Computed values

| crystal | symmetry | system | functional | result | observed |
|---|---|---|---|---|---|
| rokühnite (H4FeO2Cl2) | - | -1.5% [001] uniaxial strain | DFT-r2SCAN | cell length a 7.211 Å; unit cell dimension b 8.660 Å; lattice parameter c 3.532 Å; ρ 2.469 g/cc; mean nearest-neighbor separation 1.377 Å; shortest Fe nearest-neighbour distance 2.076 Å | H4FeO2Cl2 (C2/m): a = 7.352, b = 8.561, c = 3.637 Å (298 K, X-ray powder diffraction, on the paper's own axes); unstrained H4FeO2Cl2 (C2/m): density = 2.358 g/cm³ |
| Ti4N3SO | Cm | biaxial ε∥ = +1.6%, (001) plane | DFT-r2SCAN | cell length a 10.23 Å; unit cell dimension b 3.048 Å; lattice parameter c 7.876 Å; ρ 4.288 g/cc; mean nearest-neighbor separation 2.064 Å; shortest N nearest-neighbour distance 1.988 Å | - |